First-principles data

Task: estimate the r²SCAN+rVV10 result for GeTe [Ibam].
Answer: average volume per atom 35.9 Å³/atom
Measurements on GeTe (Fm-3m) find a volume of 27.16 Å³/atom (diffraction).

Task: estimate the DFT-PBEsol result for SiGe₇ [P3m1].
Answer: average volume per atom 22.9 Å³/atom

Q: What does PET-MAD-S 1.6 (machine-learned potential) give for MnP-type NiSi [Pnma] (-2.4% (010) biaxial strain)?
A: The average volume per atom is 11.8 Å³/atom.
When unstrained NiSi (Pnma) is measured, the volume is 12.15 Å³/atom (diffraction).

Q: What does PET-OMAD-S (machine-learned potential) give for K₂TaVO₆ [Amm2] (-1.5% (001) biaxial strain)?
A: The average volume per atom is 12.0 Å³/atom.

Q: What does MACE-MPA-0 (machine-learned potential) give for Ruddlesden-Popper Sr₂ZrO₄ (at 4 GPa)?
A: The average volume per atom is 15.5 Å³/atom.

Q: What does DFT-PBEsol give for alpha-Ge₃N₄ (at 4 GPa)?
A: The average volume per atom is 12.2 Å³/atom.

Q: What does DFT-PBE give for La₄P₂Se₃ [P6̄m2]?
A: The average volume per atom is 31.6 Å³/atom.

Q: What does DFT-r2SCAN give for Mn₂Ir₄HgGe [R3̄m] (+3% (0001) biaxial strain)?
A: The average volume per atom is 15.3 Å³/atom.

Task: estimate the SevenNet-l3i5 (machine-learned potential) result for VCu₂Ge [P4/mmm].
Answer: average volume per atom 13.1 Å³/atom

Q: What does MS2 give for CoAgAl [I4mm]?
A: The average volume per atom is 13.5 Å³/atom.

Task: estimate the PET-OMat-S (machine-learned potential) result for high quartz (SiO₂) (under uniaxial strain of +3% in the [11̄00] direction).
Answer: average volume per atom 14.2 Å³/atom
Measurements on unstrained SiO2 (P6222) find a volume of 13.23 Å³/atom (diffraction).

Task: estimate the PET-OMat-S (machine-learned potential) result for InTe-II (at 1.5 GPa).
Answer: average volume per atom 30.2 Å³/atom
Experimentally, InTe (Fm-3m) at ambient pressure has a volume of 29.22 Å³/atom (diffraction).

Task: estimate the DFT-PBEsol result for Zn₂SSe [P3m1].
Answer: average volume per atom 20.8 Å³/atom

Task: estimate the DFT-PBEsol result for CdZn₄Se₅ [R3m].
Answer: average volume per atom 23.5 Å³/atom

Task: estimate the rigid-ion Morse (force field) result for Mg₂TiGeO₆ [R3] (-1.6% (101̄0) biaxial strain).
Answer: average volume per atom 10.0 Å³/atom

Q: What does DFT-PBE give for Cd₂PbSe₃ [I4̄m2]?
A: The average volume per atom is 33.0 Å³/atom.

Task: estimate the DFT-PBEsol result for ZnC2Se2 [Pc] (-2.4% biaxial strain in the (010) plane).
Answer: average volume per atom 14.6 Å³/atom

Task: estimate the PET-OMAD-S (machine-learned potential) result for AuCu₂ [I4/mmm].
Answer: average volume per atom 13.2 Å³/atom

Q: What does DFT-PBEsol give for La₂CoCuSb₄ [P4̄m2] (+1.5% (001) biaxial strain)?
A: The average volume per atom is 24.2 Å³/atom.

Q: What does DFT-PBEsol give for RbCuTe [P4/nmm]?
A: The average volume per atom is 28.2 Å³/atom.

Task: estimate the DFT-r2SCAN result for CsNaPdI₂Br₄ [I4̄m2].
Answer: average volume per atom 34.8 Å³/atom

Q: What does CHGNet 0.3.0 (machine-learned potential) give for fcc Ti?
A: The average volume per atom is 17.4 Å³/atom.
As measured, Ti (P63/mmc) has a volume of 17.66 Å³/atom (diffraction).

Q: What does rev-vdW-DF2 give for SnGe₄STe₄ [R3m] (+1.6% (0001) biaxial strain)?
A: The average volume per atom is 27.5 Å³/atom.

Q: What does revPBE give for ZrNF [P4̄3m]?
A: The average volume per atom is 12.5 Å³/atom.